First-principles data

Crystal & Symmetry & System & Functional & Remark & Result & experiment \\
\hline
Zr3InC & C2/m & - & sX-LDA & - & density of states within about 0.2 eV of the Fermi level 0.377 states/eV per atom & - \\
silver chromium thiophosphate (AgCrP2S6) & P2/c & - & r2SCAN+rVV10 & not the ground state & lattice constant a 6.780 Å; lattice constant b 10.57 Å; lattice constant c 5.919 Å; density 3.375 g/cm³; mean distance to the nearest neighbour 2.126 Å; β of the conventional cell 106.0 ° & a = 6.745, b = 10.632 Å (powder, X-ray diffraction, on the paper's own axes) \\
Nb7Mo & I4/mmm & Re substitutional on Mo, substitution level 1/4 & r2SCAN+SOC & doubtful: it includes the strain energy of another functional's geometry & substitution energy -0.66 eV & - \\
FrPbCO3F(11-20) & P-6m2 & thickness t = 5.4 Å & HSE06 & - & ionization energy 6.05 eV & - \\
PtTeSe4 & P-1 & sheet, 3 layers & r2SCAN+D3(BJ) & - & cleavage energy 0.40 J/m² & - \\
U2Pt2In(100) & P42/mnm & thickness t = 3.7 Å & LDA & - & density of states within about 0.2 eV of the Fermi level 3.129 states/eV per atom; spin polarisation near the Fermi level 56.44 %; largest spin moment on one atom 1.917 μB & - \\
Ti2TaCu6 & P6/mmm & - & PBEsol & without LO-TO splitting & highest zone-center phonon 274 cm⁻¹ & - \\
ScRh3B4 & P63/m & neutral Rh vacancy, 32-atom simulation cell & LDA & - & density of states within about 0.4 eV of the Fermi level 0.251 states/eV per atom & - \\
MgTiAu4 & Cmmm & - & MACE-MPA-0 (machine-learned potential) & - & shear modulus (Hill average) 48.14 GPa; Young's modulus (Hill average) 129.2 GPa; Poisson's ratio (Hill average) 0.342; longitudinal speed of sound in a polycrystal 3.830 km/s; transverse speed of sound in a polycrystal 1.878 km/s; elastic Debye temperature 242.2 K & - \\
TiMnO4 & P2/c & - & SevenNet-0 (machine-learned potential) & not the ground state & shear modulus (Hill average) 77.72 GPa; Young's modulus (Hill average) 204.7 GPa; Poisson's ratio (Hill average) 0.317; longitudinal speed of sound in a polycrystal 7.944 km/s; transverse speed of sound in a polycrystal 4.114 km/s; elastic Debye temperature 635.3 K & - \\
Sr8Pd5Au & I-4 & - & r2SCAN & - & formation energy -0.55 eV per atom & - \\
Li4ZnN2(11-20) & R-3m & thickness t = 9.0 Å & LDA & - & ionization energy 4.20 eV & - \\
KAsS3 & P21 & neutral antisite S on the As sublattice, 30-atom simulation cell & HSE06 & - & calculated gap between filled and empty levels 1.233 eV; net spin moment of the cell 1 μB; largest spin moment on one atom 0.265 μB & - \\
In4Ga2N5As & P1 & - & rev-vdW-DF2 & - & density of states within about 0.4 eV of the Fermi level 0.082 states/eV per atom & - \\
LaNi3Zn2 & - & slab model of the (110) surface, approximately 12 Å thick, indexed in the ordered unit cell, with Cu on the outermost Ni sites & PBEsol & - & mean distance to the nearest neighbour 2.481 Å; height between the outermost atoms 11.77 Å; distance from a replaced site to the nearest atom of the rest of the film 2.367 Å & - \\
ScNbGe(001) & I4/mmm & thickness t = 14.8 Å & PBEsol & - & work function 2.97 eV & - \\
Hf2Zr3Rh3 & Immm & - & PBEsol & - & bulk modulus 155 GPa & - \\
Y5Ge3 & P63/mcm & Sc substitutional on Y (8-fold site), substitution level 1/20 & N12 & - & density of states within about 0.4 eV of the Fermi level 0.680 states/eV per atom & - \\
SrMgZn & P-6m2 & (11-20) surface, 12.0 Å film & PBEsol & - & mean distance to the nearest neighbour 2.932 Å; distance between the film's outermost nuclei 9.771 Å; shortest distance between two atoms 2.674 Å & - \\
AlSb & P42/mnm & (100) surface, 11.2 Å film & r2SCAN & - & surface energy 0.43 J/m² & - \\
Sc3AlN2 & P63/mmc & S substituting for N, 1 in 16 & MACE-MPA-0 (machine-learned potential) & - & substitution energy 1.33 eV & - \\
potassium metaplumbate (K2PbO3) & Cmc21 & Sc substitutional on Pb, substitution level 1/6 & r2SCAN & - & calculated gap between filled and empty levels 0.382 eV & - \\
CdZn4S4Se & I-4m2 & (100) surface, 7.8 Å film & PET-MAD-S 1.6 (machine-learned potential) & - & surface energy 0.48 J/m² & - \\
InGa2Al2P5(100) & I-4m2 & thickness t = 5.9 Å & r2SCAN+D3(BJ) & - & electron affinity 5.05 eV & - \\